Calculated properties

HSE06 gives the point defect Bi_Sn in SnPtO4 (space group #10) (1 in every 4 substituted) a calculated largest E_g near the Fermi energy of 0.471 eV and a calculated highest occupied to lowest unoccupied eigenvalue gap of 0.000 eV.
LDA gives the point defect Sc_Sr in perovskite strontium hafnium sulfide (space group #62) (1 in every 8 substituted) a calculated largest E_g near the Fermi energy of 1.404 eV and a calculated highest occupied to lowest unoccupied eigenvalue gap of 0.000 eV.
DSH predicts that the neutral point defect V_Cs in CsLiMgS2 (space group #119) (simulation box of 25 atoms) has a calculated largest E_g near the Fermi energy of 4.367 eV, a calculated highest occupied to lowest unoccupied eigenvalue gap of 1.076 eV, a net magnetic moment of the simulation cell (spin only) of 1 Bohr magnetons and a highest spin moment of any atom of 0.189 Bohr magnetons.
GW (G0W0 from HSE06) predicts that the point defect Si_Ge in chalcopyrite zinc germanium diarsenide (space group #122) (1 in every 10 substituted) has a calculated largest E_g near the Fermi energy of 1.342 eV and a calculated highest occupied to lowest unoccupied eigenvalue gap of 1.342 eV. Experiment gives undoped ZnGeAs2 (chalcopyrite, I-42d) a band gap of 1.15 eV (at Γ).
HSE06 gives Ge substituting for O (5-fold site) in Ba4Ta2O9 (space group P63/m) (1 in 18) a calculated largest E_g near the Fermi energy of 2.519 eV and a calculated highest occupied to lowest unoccupied eigenvalue gap of 1.466 eV.
TASK gives GaAl5P4As2 (space group #156) a calculated largest E_g near the Fermi energy of 2.019 eV and a calculated highest occupied to lowest unoccupied eigenvalue gap of 2.019 eV.
HSE06 predicts that V substituting for Ag in Ag2O3 (space group Fdd2) (1 in 12) (remark: doubtful: the cell isn't fully relaxed) has a calculated largest E_g near the Fermi energy of 1.073 eV and a calculated highest occupied to lowest unoccupied eigenvalue gap of 0.522 eV.
HSE06 gives InAl2Sb3 (space group #6) a calculated largest E_g near the Fermi energy of 1.480 eV and a calculated highest occupied to lowest unoccupied eigenvalue gap of 1.480 eV.
HSE06@PBE gives the neutral point defect V_O (next to 6 Zn) in MgZn2O3 (space group #164) (simulation box of 24 atoms) a calculated largest E_g near the Fermi energy of 2.148 eV and a calculated highest occupied to lowest unoccupied eigenvalue gap of 2.148 eV. In experiments on MgZn2O3 (alloy, P63mc), the band gap is 3.99 eV (film, optical transmission).
HSE06 predicts that Cu substituting for Pd in Zr2Pd2InSb (space group I-42d) (1 in 8) (remark: doubtful: the k-mesh, or the interpolation on it, may be too coarse) has a calculated largest E_g near the Fermi energy of 0.444 eV.
PBEsol predicts that Si4C (space group C2) has a calculated largest E_g near the Fermi energy of 0.371 eV and a calculated highest occupied to lowest unoccupied eigenvalue gap of 0.371 eV. As measured, Si0.8C0.2 (alloy, amorphous) has a band gap of 2.0 eV (film, plasma-deposited from SiH4 and C2H4).
DD-RSH-CAM predicts that HgIn4P4S (space group R3m) has a calculated largest E_g near the Fermi energy of 1.134 eV and a calculated highest occupied to lowest unoccupied eigenvalue gap of 1.134 eV.
HSE06+D3(BJ) predicts that vanadium at the Ti position in TiGeSe6 (space group #2) (1 in every 4 substituted) has a calculated largest E_g near the Fermi energy of 0.888 eV, a calculated highest occupied to lowest unoccupied eigenvalue gap of 0.888 eV, a net magnetic moment of the simulation cell (spin only) of 1 Bohr magnetons and a highest spin moment of any atom of 1.246 Bohr magnetons.
LDA gives Se substituting for N (site 2 of 3) in SrZnC2N4 (space group P21/m) (1 in 16) (remark: doubtful) a calculated largest E_g near the Fermi energy of 1.170 eV.
HSE06 gives InGa2AlS6 (space group #15) a calculated largest E_g near the Fermi energy of 2.280 eV and a calculated highest occupied to lowest unoccupied eigenvalue gap of 2.280 eV.
TASK predicts that the point defect Sn_Ge in Sr3GeO5 (space group #140) (1 in every 4 substituted) has a calculated largest E_g near the Fermi energy of 3.442 eV and a calculated highest occupied to lowest unoccupied eigenvalue gap of 3.442 eV.
r²SCAN+rVV10 gives Sr4NiO6 (space group R-3c) a calculated largest E_g near the Fermi energy of 1.583 eV and a calculated highest occupied to lowest unoccupied eigenvalue gap of 1.583 eV.
PBEsol gives the neutral point defect V_Zn (site 1 of 2) in BeZnTe2 (space group #8) (simulation box of 32 atoms) a calculated largest E_g near the Fermi energy of 1.867 eV and a calculated highest occupied to lowest unoccupied eigenvalue gap of 0.000 eV.
DD-RSH-CAM+SOC predicts that the neutral point defect V_O (site 5 of 6) in BaLaZnNbO6 (space group #1) (simulation box of 40 atoms) has a calculated largest E_g near the Fermi energy of 3.245 eV and a calculated highest occupied to lowest unoccupied eigenvalue gap of 3.245 eV.
PBEsol gives P substituting for O (next to 3 Nb) in R-Nb2O5 (space group C2/m) (1 in 30) a calculated largest E_g near the Fermi energy of 0.745 eV and a calculated highest occupied to lowest unoccupied eigenvalue gap of 0.745 eV. Measurements on undoped Nb2O5 (phase not stated) find a band gap of 3.4 eV (approximate).
DD-r²SCANH predicts that zircon scandium orthovanadate has a calculated largest E_g near the Fermi energy of 4.994 eV and a calculated highest occupied to lowest unoccupied eigenvalue gap of 4.994 eV. In experiments on it, the optical gap is 3.49 eV (77 K, lowest band of the luminescence excitation spectrum).
HSE12s predicts that the point defect Ga_In in ZnInNO (space group #26) (1 in every 8 substituted) has a calculated largest E_g near the Fermi energy of 1.417 eV and a calculated highest occupied to lowest unoccupied eigenvalue gap of 1.417 eV.
HSE06 gives the point defect In_Ge (site 4 of 6) in Ge5Si (space group #5) (1 in every 40 substituted) a calculated largest E_g near the Fermi energy of 0.802 eV and a calculated highest occupied to lowest unoccupied eigenvalue gap of 0.000 eV.
HSE06 gives HfWO5 (space group #6) a calculated largest E_g near the Fermi energy of 2.738 eV and a calculated highest occupied to lowest unoccupied eigenvalue gap of 2.738 eV.
HSE06 predicts that the neutral point defect O_i in Rb2As3 (space group #69) (simulation box of 30 atoms) has a calculated largest E_g near the Fermi energy of 0.594 eV and a calculated highest occupied to lowest unoccupied eigenvalue gap of 0.594 eV.
GW (G0W0 from HSE06) gives Ba6Ni5O15 (space group #155) a calculated largest E_g near the Fermi energy of 3.426 eV and a calculated highest occupied to lowest unoccupied eigenvalue gap of 3.426 eV.
LDA gives the neutral point defect V_Si (site 6 of 9) in SnGe2Si13 (space group #8) (simulation box of 32 atoms) (remark: doubtful: the cell, or its vacuum, may be too small for this result) a calculated largest E_g near the Fermi energy of 0.236 eV and a calculated highest occupied to lowest unoccupied eigenvalue gap of 0.236 eV.
r²SCAN gives Zn substituting for Mg in akimotoite (MgSiO3) (space group R-3) (1 in 8) a calculated largest E_g near the Fermi energy of 6.477 eV and a calculated highest occupied to lowest unoccupied eigenvalue gap of 6.477 eV. As measured, undoped MgSiO3 (enstatite, Pbca) has a band gap of 8.8 eV (300 K, normal-incidence specular reflectance).
TASK gives the neutral point defect H_i in Cs3Ag3P2 (space group #166) (simulation box of 32 atoms) a calculated largest E_g near the Fermi energy of 2.195 eV and a calculated highest occupied to lowest unoccupied eigenvalue gap of 0.000 eV.
HSE06 gives a nanosheet of ZrS2I2 a calculated largest E_g near the Fermi energy of 2.406 eV and a calculated highest occupied to lowest unoccupied eigenvalue gap of 2.406 eV.
PBEsol gives N substituting for O (site 2 of 2) in LaScBi2O6 (space group R3) (1 in 24) (remark: doubtful) a calculated largest E_g near the Fermi energy of 2.061 eV.
PBEsol gives Bi substituting for Hf in HfGeO4 (space group C2/c) (1 in 4) (remark: doubtful: it relaxed to a cell whose proportions differ from the given one's by over 8%) a calculated largest E_g near the Fermi energy of 3.102 eV and a calculated highest occupied to lowest unoccupied eigenvalue gap of 0.000 eV.